formula; space group; system; method; remark; electronic part of the relative permittivity (ε_el); experiment
zinc oxide (ZnO); -; -; revPBE+D3; -; 5.01; electronic permittivity = 3.7 (wurtzite, 298 K)
trigonal Se; P3221; on the r2SCAN+D4 structure; DFT-r2SCAN; -; 9.76; electronic permittivity = 7.7 (trigonal, in the basal plane)
bismuth germanate (Bi₄Ge₃O₁₂); I4̄3d; on the r2SCAN+rVV10 structure; DFT-r2SCAN; -; 4.26; electronic permittivity = 4.33 (at room temperature, by infrared reflectivity, on a single crystal)
Be₃Al₂Si₆O₁₈ beryl; -; on the r2SCAN structure; DFT-HSE06; on the structure from r²SCAN; 2.39; -